With LAK, we obtain for BeCd4Se3Te2 in Imm2 (P = 1 GPa) a calculated minimum direct band gap of 1.287 eV.

With LDA, we obtain for Pb6SnS7 in R-3m (remark: doubtful: the gap is so narrow that the bands may be crossed or inverted) a calculated minimum direct band gap of 0.103 eV.

Calculations on InGaAlBP4 in I-4 with rev-vdW-DF2 yield a calculated minimum direct band gap of 1.260 eV.

With r2SCAN+D3(BJ), we obtain for ZnHfN2 in I-42d a calculated minimum direct band gap of 3.077 eV.

Calculations on Li2SiF6 in P-31m (on the lattice of Li2TiF6) with PBEsol yield a calculated minimum direct band gap of 7.881 eV.

With HSE06, we obtain for Cu2CdSiS2Se2 in Fmm2 (at 1 GPa) a calculated minimum direct band gap of 1.936 eV.

With HISS, we obtain for ordered In0.8Al0.2Sb in I-4m2 ([110]–[001] shear strain: +1.5%) a calculated minimum direct band gap of 1.034 eV, a strain energy of 0.847 meV atom⁻¹ and a tangential stress of 0.546 GPa.

With LDA, we obtain for Ge4RuP4 in P1 (biaxially strained by +3% in the (001) plane) a calculated minimum direct band gap of 0.901 eV.

Calculations on TlAsS2 in R3m with LC-ωPBE+SOC yield a calculated minimum direct band gap of 5.773 eV. When TlAsS2 (lorandite, P21/c) is measured, the band gap is 1.8 eV.

Calculations on LiTiRhPb in F-43m (P = 2.5 GPa) with r2SCAN+rVV10 yield a calculated minimum direct band gap of 1.575 eV.

With TM, we obtain for InTlAl3Sb5 in Imm2 a calculated minimum direct band gap of 0.473 eV.

With HSE06, we obtain for ordered Ge0.6Si0.4 in R-3m a calculated minimum direct band gap of 1.323 eV.

With HSE06, we obtain for ScAlO3 in P2_1/m (biaxially strained by +3% in the (100) plane) a calculated minimum direct band gap of 6.590 eV.

With WC, we obtain for GaAl3N4 in C2/m (at 12 GPa) a calculated minimum direct band gap of 3.807 eV. When Al0.75Ga0.25N (alloy, wurtzite, P63mc) is measured, the band gap is 5.25 eV (film, 300 K, deep-UV photoluminescence).

With r2SCANh, we obtain for BaZrS3 in R-3c a calculated minimum direct band gap of 1.795 eV. Measurements on BaZrS3 (perovskite, Pnma) find a band gap of 1.73 eV (direct, UV-Vis and photoluminescence).

With EV93, we obtain for BaAsBS4 in C2/m a calculated minimum direct band gap of 2.565 eV.

With HSE06, we obtain for γ-Si3N4 in Fd-3m (biaxially strained by +1% in the (111) plane) a calculated minimum direct band gap of 4.552 eV, a strain energy of 4.404 meV atom⁻¹ and a mean in-plane stress σ∥ (positive = tensile) of 8.450 GPa. In the lab, unstrained Si3N4 (cubic spinel, Fd-3m) shows a band gap of 4.8 eV (powder, soft X-ray absorption and emission spectroscopy).

Calculations on Sr2YScAg2Se6 in Cm with r2SCAN-L yield a calculated minimum direct band gap of 0.831 eV.

With HISS, we obtain for w-BN in P63mc (+1.12% shear strain between [1-100] and [11-20]) a calculated minimum direct band gap of 11.01 eV, a strain energy of 1.014 meV atom⁻¹ and a tangential stress of 5.027 GPa. Measurements on BN (hexagonal (h-BN), P63/mmc) find a smallest direct gap of 6.45 eV (film, doped, 300 K, photocurrent excitation spectroscopy).

Calculations on CdSiF6 in R-3 (biaxially strained by +2% in the (10-10) plane) with HSE06 yield a calculated minimum direct band gap of 7.496 eV, a strain energy of 1.954 meV atom⁻¹ and a mean in-plane stress σ∥ (positive = tensile) of 1.128 GPa.

With HSE06, we obtain for InGa5Sb6 in P3m1 a calculated minimum direct band gap of 0.396 eV.

With HSE06, we obtain for ordered ZnS0.5Te0.5 in R3m a calculated minimum direct band gap of 1.290 eV.

With HLE16, we obtain for GaAl2N3 in P-3m1 (+2% uniaxial strain along [11-20], other dimensions held) a calculated minimum direct band gap of 4.019 eV. As measured, GaAl2N3 (alloy, P63mc) has a band gap of 4.87 eV (film, optical transmittance and reflectance).

Calculations on ordered Zn0.25Mg0.75S0.75Se0.25 in R3m (biaxially strained by +0.5% in the (11-20) plane) with r²SCAN yield a calculated minimum direct band gap of 2.745 eV.

Calculations on ordered Ga0.2Al0.8P0.4As0.6 in I-4m2 ([110] axis strained uniaxially by -0.75%) with LDA yield a calculated minimum direct band gap of 1.470 eV.

With r²SCAN, we obtain for Ga4AlP3As2 in R3m (-3% biaxial strain in the (10-10) plane) a calculated minimum direct band gap of 1.368 eV.

Calculations on orthorhombic SnS in Pnma (biaxially strained by -2.25% in the (001) plane) with CAM-B3LYP yield a calculated minimum direct band gap of 4.236 eV. Measurements on unstrained SnS (orthorhombic, Pnma) find a smallest direct gap of 1.3 eV (approximate).

With HSE06, we obtain for AlPO4 in I-4 a calculated minimum direct band gap of 7.659 eV.

Calculations on ordered Ga0.4Al0.6P0.8As0.2 in Imm2 with GW (G0W0 from r2SCAN) yield a calculated minimum direct band gap of 2.356 eV.

Calculations on LaSeO3F in P-1 ([001] axis strained uniaxially by -1.5%) with HSE06 yield a calculated minimum direct band gap of 5.762 eV.

With LDA, we obtain for rhombohedral Sb2Te3 (remark: doubtful: the gap is so narrow that the bands may be crossed or inverted) a calculated minimum direct band gap of 0.080 eV.

Calculations on dolomite-type SrMgC2O6 (biaxially strained by +1% in the (0001) plane) with r2SCAN+D3(BJ) yield a calculated minimum direct band gap of 5.901 eV.